Computed values

Calculations on YGa2Al3N6 (P3m1) with PW91 yield a V/N of 12.3 Å3/atom.
Calculations on CdTe (P63/mmc) with DFT-PBE yield a V/N of 29.1 Å3/atom. As measured, CdTe (F-43m) has a volume of 34.01 Å³/atom (diffraction).
Calculations on HfWTi2O8 (Imm2) with SevenNet-l3i5 (machine-learned potential) yield a V/N of 11.7 Å3/atom.
Calculations on In3GaP4 (P-43m) (-2% uniaxial strain along [110]) with MACE-MPA-0+D3(BJ) (machine-learned potential) yield a V/N of 24.3 Å3/atom.
Calculations on Ni2InSb (Fm-3m) (at 4 GPa) with DFT-PBEsol yield a V/N of 15.2 Å3/atom.
Calculations on MgCdZn$_{3}$O$_{5}$ (R3m, No. 160) (biaxially strained by -3% in the (10-10) plane) with DFT-PBE yield a V/N of 12.8 Å3/atom.
With DFT-PBE, we obtain for CoIr2NiSi4 (Pm) (at 12 GPa) a V/N of 12.5 Å3/atom.
Calculations on Li$_{3}$SbTe$_{3}$S (R3m, No. 160) with DFT-PBEsol yield a V/N of 33.0 Å3/atom.
With DFT-PBEsol, we obtain for Ni$_{8}$CO (P4/mmm, No. 123) (AFM, alternating (110) planes) a V/N of 10.1 Å3/atom.
Calculations on LiGdO$_{2}$ (I4$_{1}$/amd, No. 141) with DFT-PBEsol yield a V/N of 13.3 Å3/atom.
Calculations on In3AlN2Sb2 (Pmm2) (-2.4% uniaxial strain along [010]) with DFT-PBEsol yield a V/N of 21.8 Å3/atom.
Calculations on HfTiZr2O8 (P-42m) (+1.5% uniaxial strain along [001]) with DFT-PBEsol yield a V/N of 10.8 Å3/atom.
Calculations on AgCu$_{4}$Al$_{5}$ (C2/m, No. 12) (uniaxial strain ε = +1.2% along [010]) with PET-OMat-S (machine-learned potential) yield a V/N of 14.8 Å3/atom.
With DFT-PBE, we obtain for Sr (Im-3m) a V/N of 53.8 Å3/atom. Measurements on Sr (Fm-3m) find a volume of 56.32 Å³/atom (diffraction).
Calculations on 1T-CrS$_{2}$ (biaxially strained by +0.8% in the (0001) plane) with rev-vdW-DF2 yield a V/N of 16.9 Å3/atom.
Calculations on Ta$_{4}$Mo$_{2}$RuCo (R-3m, No. 166) (biaxially strained by +1% in the (0001) plane) with MACE-MPA-0 (machine-learned potential) yield a V/N of 16.1 Å3/atom.